Calculations on TbN (space group Fm-3m) with PET-OMat-S (machine-learned potential) yield an average volume per atom of 15 Å^3/atom. In experiments on it, the volume is 15.01 Å³/atom (diffraction). With PBE, we obtain for cubic cesium lead fluoride (space group Pm3̄m, #221) (remark: doubtful; without LO-TO splitting) a highest Γ-point phonon frequency of 130 cm^-1. Calculations on tetragonal AgLiBaGeSe₄ (space group I4̄, #82) (under uniaxial strain of +2% in the [001] direction) with r2SCAN yield an average volume per atom of 27 Å^3/atom. Calculations on monoclinic hafnium niobium molybdenum nitride HfNb₂MoN₄ (space group P2/m, #10) with optB88-vdW yield a mean density of states in a window of roughly ±0.2 eV centred on E_F of 0.268 states/eV per atom. With PBE, we obtain for CsCl-type ruthenium aluminide an average volume per atom of 14 Å^3/atom. Experimentally, it has a volume of 13.39 Å³/atom (diffraction). With TPSS, we obtain for BaSrZr2O6 (space group P4/mmm) (+2.4% uniaxial strain along [001]) an average volume per atom of 15 Å^3/atom. Calculations on cubic thulium nickel arsenide TmNiAs (space group F4̄3m, #216) (constrained to the TmNiSb lattice) with PBEsol yield a magnetic moment per atom of 0.6 μB per atom. With r2SCAN, we obtain for rhombohedral gadolinium indium nitride GdInN₂ (space group R3̄m, #166) a largest local spin magnetic moment μ_spin of 6.753 Bohr magnetons. Calculations on hexagonal lithium phosphide (space group P6/mmm, #191) with PBE yield an average high-frequency dielectric constant of 5.157 and a long-wavelength refractive index n_∞ averaged over polarisation directions of 2.271. Calculations on monoclinic ordered Sn₀.₅Si₀.₅O₂ (space group P2₁, #4) with MACE-MPA-0+D3(BJ) (machine-learned potential) yield an average volume per atom of 18 Å^3/atom. With HSE06@PBE, we obtain for BiI3-type arsenic triiodide (constrained to the SbI₃ lattice) a computed band gap of 2.8 eV. As measured, unstrained AsI3 (R-3) has a band gap of 2.54 eV (single crystal, linear extrapolation to 0 K). Calculations on InAlO3 (space group R3m) (-3% biaxial strain in the (11-20) plane, other dimensions held) with PBEsol (remark: without LO-TO splitting) yield a highest Γ-point phonon frequency of 717 cm^-1. With PBEsol, we obtain for tetragonal Ga₃As₂Sb (space group I4̄m2, #119) (remark: doubtful) an average volume per atom of 25 Å^3/atom. With PBE, we obtain for Sn2GeTe3 (space group P-3m1) (+2% biaxial strain in the (11-20) plane, other dimensions held) (remark: doubtful) a strain energy of 7.860 meV/atom. Calculations on a nanosheet of ordered MoSe₀.₅S₁.₅ (ε_xx = +1.6%, other strain components zero, x ∥ shortest lattice vector) with Stillinger-Weber (force field) yield a strain energy of 2.346 meV/atom and a 2D uniaxial stress σ (positive in tension) of 1.589 N/m. Calculations on trigonal Mn₃Se₂Te (space group P3m1, #156) (constrained to the Cu₃Se₂Te lattice) with PBEsol yield a mean density of states in a window of roughly ±0.4 eV centred on E_F of 0.804 states/eV per atom, a spin polarisation near the Fermi level of -12.44 % and a largest local spin magnetic moment μ_spin of 3.787 Bohr magnetons. With LDA, we obtain for tetragonal bismuth manganite (space group P4mm, #99) a mean density of states in a window of roughly ±0.2 eV centred on E_F of 0.155 states/eV per atom, a spin polarisation near the Fermi level of 81.99 % and a largest local spin magnetic moment μ_spin of 3.817 Bohr magnetons. In the lab, BiMnO3 (monoclinic perovskite, C2) shows an ordered moment of 3.2 μB (for Mn, 20 K, neutron powder diffraction). Calculations on trigonal indium gallium arsenide InGa₂As₃ (space group P3m1, #156) with PBEsol yield an average volume per atom of 25 Å^3/atom. With RPBE+D3, we obtain for rhombohedral BiSb₃SeTe₅ (space group R3m, #160) (under uniaxial strain of -1.5% in the [11̄00] direction) (remark: doubtful: the gap is so narrow that the bands may be crossed or inverted) a computed E_g^dir of 0.130 eV. Calculations on monoclinic ordered ScTa₀.₅Nb₀.₅O₄ (space group P2, #3) with SevenNet-0 (machine-learned potential) yield a bulk elastic modulus of 165 GPa. With r2SCAN, we obtain for FeBiCl (space group Pmn21) a magnetic moment per atom of 0.9 μB per atom. With WC, we obtain for rhombohedral PbK₄CTe (space group R3m, #160) a ΔE_f of 0.0 eV per atom. Calculations on FeCoB (space group Ima2) with PBEsol (remark: doubtful) yield a mean density of states in a window of roughly ±0.2 eV centred on E_F of 0.739 states/eV per atom. Calculations on ZnAl2O4 spinel (space group Fd-3m) with LDA yield a computed E_g^dir of 4.224 eV.